Computed values

- GeNbSi₂C₃Sn (space group Cm): DFT (r2SCAN) (remark: without LO-TO splitting) maximum zone-center phonon frequency (no LO-TO splitting) 756 1/cm
- Pb3ZnS2Se2 (space group R3m): DFT-PBEsol (remark: without LO-TO splitting) maximum zone-center phonon frequency (no LO-TO splitting) 233 1/cm
- SrCaNCl (space group P6₃mc): r2SCAN+D4 (remark: without LO-TO splitting) maximum zone-center phonon frequency (no LO-TO splitting) 493 1/cm
- Ir₂CdGa intermetallic (space group P4/mmm): DFT (r2SCAN) (remark: without LO-TO splitting) maximum zone-center phonon frequency (no LO-TO splitting) 227 1/cm
- barium cobalt oxide (Ba₃CoO₆) (space group C2/m): DFT (r2SCAN) (remark: without LO-TO splitting) maximum zone-center phonon frequency (no LO-TO splitting) 653 1/cm
- Ta₂O₅ (tantala) (space group Pmmn): PET-MAD-S 1.6+D3(BJ) (machine-learned potential) (remark: without LO-TO splitting) maximum zone-center phonon frequency (no LO-TO splitting) 969 1/cm
- Al₂Te₃ (aluminium telluride) (space group Cc), under 2 GPa pressure: DFT-PBEsol (remark: without LO-TO splitting) maximum zone-center phonon frequency (no LO-TO splitting) 363 1/cm
- ordered HgBr₁.₅I₀.₅ (space group Cm), under 1 GPa pressure: r2SCAN+D3(BJ) (remark: without LO-TO splitting) maximum zone-center phonon frequency (no LO-TO splitting) 229 1/cm
- K₃F₂Br (space group Immm), +4.5% [100] uniaxial strain: DFT-PBEsol (remark: without LO-TO splitting) maximum zone-center phonon frequency (no LO-TO splitting) 223 1/cm
- zirconium oxide (Zr₂O) (space group P3̄m1): DFT-PBEsol (remark: without LO-TO splitting) maximum zone-center phonon frequency (no LO-TO splitting) 408 1/cm
- potassium sodium bismuth bromide (KNa₂BiBr₆) (space group R3), +0.8% biaxial strain parallel to (0001): MACE-MPA-0 (machine-learned potential) (remark: without LO-TO splitting) maximum zone-center phonon frequency (no LO-TO splitting) 156 1/cm
- inverse Heusler Mn₂RuSn (space group F4̄3m), keeping the Mn₂FeSn lattice: DFT (r2SCAN) (remark: without LO-TO splitting) maximum zone-center phonon frequency (no LO-TO splitting) 259 1/cm
- gold lead arsenide (AuPbAs) (space group R3m): DFT-PBEsol (remark: without LO-TO splitting) maximum zone-center phonon frequency (no LO-TO splitting) 257 1/cm
- Sr2PdZn (space group R3m): PET-OMat-S (machine-learned potential) (remark: without LO-TO splitting) maximum zone-center phonon frequency (no LO-TO splitting) 182 1/cm
- TaRe3 (space group P2/m): DFT-PBEsol (remark: without LO-TO splitting) maximum zone-center phonon frequency (no LO-TO splitting) 207 1/cm
- V₂Co intermetallic (space group I4/mcm): HSE03 (remark: without LO-TO splitting) maximum zone-center phonon frequency (no LO-TO splitting) 361 1/cm
- orthorhombic SrCuO₂, under 7.5 GPa pressure: DFT-PBEsol (remark: without LO-TO splitting) maximum zone-center phonon frequency (no LO-TO splitting) 602 1/cm [experimental value: SrCuO2 (Cmcm) at ambient pressure: highest zone-centre phonon = 580 cm⁻¹ (single crystal, polarized far-infrared reflectivity fit)]
- alpha-oxygen (space group C2/m), under 3 GPa pressure: HSE06+D3(BJ) (remark: without LO-TO splitting) maximum zone-center phonon frequency (no LO-TO splitting) 1744 1/cm
- indium gallium oxide (InGaO₃) (space group R3c), -0.75% biaxial strain parallel to (0001): DFT (r2SCAN) (remark: without LO-TO splitting) maximum zone-center phonon frequency (no LO-TO splitting) 667 1/cm
- ordered Hf₀.₅Zr₁.₅Pd (space group P4mm), under 4 GPa pressure: DFT (r2SCAN) (remark: without LO-TO splitting) maximum zone-center phonon frequency (no LO-TO splitting) 235 1/cm
- barium strontium germanide (BaSrGe) (space group F4̄3m), keeping the BaSrSi lattice: DFT (LDA) (remark: without LO-TO splitting) maximum zone-center phonon frequency (no LO-TO splitting) 121 1/cm
- cesium lithium zinc selenide (CsLiZnSe₂) (space group I4̄m2), keeping the CsLiZnS₂ lattice: DFT (r2SCAN) (remark: without LO-TO splitting) maximum zone-center phonon frequency (no LO-TO splitting) 412 1/cm
- Rb2AcYTe4 (space group P2/m): DFT-PBEsol (remark: without LO-TO splitting) maximum zone-center phonon frequency (no LO-TO splitting) 154 1/cm
- HfSe₃ (hafnium triselenide) (space group P2₁/m), +1.5% [010] uniaxial strain: r2SCAN+D3(BJ) (remark: without LO-TO splitting) maximum zone-center phonon frequency (no LO-TO splitting) 294 1/cm [experimental value: unstrained HfSe3 (P21/m): highest zone-centre phonon = 295 cm⁻¹ (298 K, Ag mode, Raman)]